DFT results

YAlN2 [P3m1] was studied in PBEsol on HSE06 bands + SOC, where its μ$_n$ (directional avg., T = 300 K) equals 377.2 cm²/Vs, its μ$_e$ in the basal plane at room temperature equals 415.0 cm²/Vs, its μ$_n$ (∥ c, T = 300 K) equals 301.5 cm²/Vs, its μ$_e$ along the stress axis at room temperature equals 415.0 cm²/Vs and its average electron mobility perpendicular to the stress at room temperature equals 358.3 cm²/Vs. AsCaMg$_2$P [P3m1, no. 156] was studied in PBEsol on HSE06 bands + SOC, where its μ$_n$ (directional avg., T = 300 K) equals 81.65 cm²/Vs, its μ$_e$ in the basal plane at room temperature equals 110.9 cm²/Vs, its μ$_n$ (∥ c, T = 300 K) equals 23.09 cm²/Vs, its hole mobility μ$_h$ at room temperature (averaged over directions) equals 85.91 cm²/Vs, its mobility of holes parallel to the basal plane at room temperature equals 61.00 cm²/Vs and its hole mobility μ$_h$ along [001] at room temperature equals 135.7 cm²/Vs. Al$_2$NP [Pmn2$_1$, no. 31] (+1.5% (001) biaxial strain) was studied in PBEsol on HSE06 bands + SOC, where its μ$_n$ (directional avg., T = 300 K) equals 540.9 cm²/Vs, its mean electron mobility in the plane of strain at room temperature equals 577.6 cm²/Vs, its out-of-plane component of the electron mobility μ$_n$ under in-plane strain (300 K) equals 467.3 cm²/Vs, its hole mobility μ$_h$ at room temperature (averaged over directions) equals 95.38 cm²/Vs, its average hole mobility in the strained plane at room temperature equals 110.4 cm²/Vs and its hole mobility perpendicular to the strained plane at room temperature equals 65.36 cm²/Vs. Within PBEsol on HSE06 bands + SOC, AlInN$_3$Sc [P3m1, no. 156] (-1% (0001) biaxial strain) is found to have a μ$_n$ (directional avg., T = 300 K) of 204.0 cm²/Vs, a mean electron mobility in the plane of strain at room temperature of 211.7 cm²/Vs, an out-of-plane component of the electron mobility μ$_n$ under in-plane strain (300 K) of 188.7 cm²/Vs, a hole mobility μ$_h$ at room temperature (averaged over directions) of 66.20 cm²/Vs, an average hole mobility in the strained plane at room temperature of 57.14 cm²/Vs and a hole mobility perpendicular to the strained plane at room temperature of 84.33 cm²/Vs. zinc telluride (ZnTe) [P6$_4$22, no. 181] was studied in PBEsol on HSE06 bands + SOC (remark: doubtful), where its μ$_n$ (directional avg., T = 300 K) equals 1823 cm²/Vs, its μ$_e$ in the basal plane at room temperature equals 1638 cm²/Vs, its μ$_n$ (∥ c, T = 300 K) equals 2192 cm²/Vs, its hole mobility μ$_h$ at room temperature (averaged over directions) equals 164.1 cm²/Vs, its mobility of holes parallel to the basal plane at room temperature equals 56.69 cm²/Vs and its hole mobility μ$_h$ along [001] at room temperature equals 378.9 cm²/Vs. Measurements on ZnTe (F-43m) find an electron mobility of 340 cm²/(V s) (298 K), a hole mobility of 100 cm²/(V s) (298 K) and a hole mobility of 0.01 m²/(V s) (300 K, p-type). Measurements on ZnTe (phase not stated) find an electron mobility of 340 cm²/(V s) (298 K, measured on illuminated samples). Within PBEsol on HSE06 bands + SOC, AsB$_4$P$_2$Sb [Amm2, no. 38] (remark: doubtful) is found to have a μ$_n$ (directional avg., T = 300 K) of 761.2 cm²/Vs and a hole mobility μ$_h$ at room temperature (averaged over directions) of 2482 cm²/Vs. AgLiS [Cmme, no. 67] was studied in PBEsol on HSE06 bands + SOC, where its μ$_n$ (directional avg., T = 300 K) equals 100.1 cm²/Vs and its hole mobility μ$_h$ at room temperature (averaged over directions) equals 97.97 cm²/Vs. Within PBEsol on HSE06 bands + SOC, LiS$_2$Y [R$\bar{3}$m, no. 166] is found to have a μ$_n$ (directional avg., T = 300 K) of 60.22 cm²/Vs, a μ$_e$ in the basal plane at room temperature of 63.71 cm²/Vs and a μ$_n$ (∥ c, T = 300 K) of 53.25 cm²/Vs. Within PBEsol on HSE06 bands + SOC, AlSiP [P3m1] (-4.5% uniaxial strain along [0001]) is found to have a μ$_n$ (directional avg., T = 300 K) of 456.8 cm²/Vs, a μ$_e$ along the stress axis at room temperature of 231.3 cm²/Vs, an average electron mobility perpendicular to the stress at room temperature of 569.5 cm²/Vs and a longitudinal hole mobility μ$_h$ (along the stress, T = 300 K) of 1210 cm²/Vs. molybdenum dinitride (MoN$_2$) [P$\bar{6}$m2, no. 187] was studied in PBEsol on HSE06 bands + SOC, where its μ$_n$ (directional avg., T = 300 K) equals 854.7 cm²/Vs, its μ$_e$ in the basal plane at room temperature equals 998.6 cm²/Vs, its μ$_n$ (∥ c, T = 300 K) equals 566.8 cm²/Vs, its mean electron mobility in the plane of strain at room temperature equals 998.6 cm²/Vs, its out-of-plane component of the electron mobility μ$_n$ under in-plane strain (300 K) equals 566.8 cm²/Vs and its hole mobility μ$_h$ at room temperature (averaged over directions) equals 2990 cm²/Vs. KPSn [R3m, no. 160] was studied in PBEsol on HSE06 bands + SOC, where its μ$_n$ (directional avg., T = 300 K) equals 154.4 cm²/Vs, its μ$_e$ in the basal plane at room temperature equals 186.6 cm²/Vs, its μ$_n$ (∥ c, T = 300 K) equals 89.99 cm²/Vs, its hole mobility μ$_h$ at room temperature (averaged over directions) equals 36.94 cm²/Vs, its mobility of holes parallel to the basal plane at room temperature equals 7.661 cm²/Vs and its hole mobility μ$_h$ along [001] at room temperature equals 95.50 cm²/Vs. wurtzite aluminium nitride [P6$_3$mc, no. 186] (uniaxial [0001] strain of -2%) was studied in PBEsol on HSE06 bands + SOC, where its μ$_n$ (directional avg., T = 300 K) equals 676.1 cm²/Vs, its μ$_e$ along the stress axis at room temperature equals 388.8 cm²/Vs, its average electron mobility perpendicular to the stress at room temperature equals 819.8 cm²/Vs, its hole mobility μ$_h$ at room temperature (averaged over directions) equals 78.41 cm²/Vs, its longitudinal hole mobility μ$_h$ (along the stress, T = 300 K) equals 158.6 cm²/Vs and its mean transverse hole mobility μ$_h$ (⊥ loading axis, T = 300 K) equals 38.33 cm²/Vs. As measured, unstrained AlN (P63mc) has an electron mobility of 426 cm²/(V s). As measured, unstrained AlN (wurtzite, P63mc) has a hole mobility of 14 cm²/(V s) (300 K, intrinsic). Ga$_2$InP$_3$ [I$\bar{4}$m2, no. 119] (+3% (001) biaxial strain) was studied in PBEsol on HSE06 bands + SOC, where its μ$_n$ (directional avg., T = 300 K) equals 2050 cm²/Vs, its mean electron mobility in the plane of strain at room temperature equals 2246 cm²/Vs, its out-of-plane component of the electron mobility μ$_n$ under in-plane strain (300 K) equals 1659 cm²/Vs, its hole mobility μ$_h$ at room temperature (averaged over directions) equals 302.1 cm²/Vs, its average hole mobility in the strained plane at room temperature equals 237.4 cm²/Vs and its hole mobility perpendicular to the strained plane at room temperature equals 431.3 cm²/Vs. Within PBEsol on HSE06 bands + SOC, MgSnSe2 [P3m1] is found to have a μ$_n$ (directional avg., T = 300 K) of 109.4 cm²/Vs, a μ$_e$ in the basal plane at room temperature of 126.1 cm²/Vs, a μ$_n$ (∥ c, T = 300 K) of 76.07 cm²/Vs, a hole mobility μ$_h$ at room temperature (averaged over directions) of 29.67 cm²/Vs, a mobility of holes parallel to the basal plane at room temperature of 23.12 cm²/Vs and a hole mobility μ$_h$ along [001] at room temperature of 42.77 cm²/Vs. Within PBEsol on HSE06 bands + SOC, Mg3ZnO4 [P3m1] is found to have a μ$_n$ (directional avg., T = 300 K) of 187.9 cm²/Vs, a μ$_e$ in the basal plane at room temperature of 208.6 cm²/Vs, a μ$_n$ (∥ c, T = 300 K) of 146.5 cm²/Vs, a μ$_e$ along the stress axis at room temperature of 146.5 cm²/Vs and an average electron mobility perpendicular to the stress at room temperature of 208.6 cm²/Vs. ordered Ba$_{0.5}$Sr$_{0.5}$As [P$\bar{6}$m2, no. 187] was studied in PBEsol on HSE06 bands + SOC, where its μ$_n$ (directional avg., T = 300 K) equals 165.0 cm²/Vs, its μ$_e$ in the basal plane at room temperature equals 82.67 cm²/Vs, its μ$_n$ (∥ c, T = 300 K) equals 329.8 cm²/Vs, its hole mobility μ$_h$ at room temperature (averaged over directions) equals 34.54 cm²/Vs, its mobility of holes parallel to the basal plane at room temperature equals 30.37 cm²/Vs and its hole mobility μ$_h$ along [001] at room temperature equals 42.90 cm²/Vs.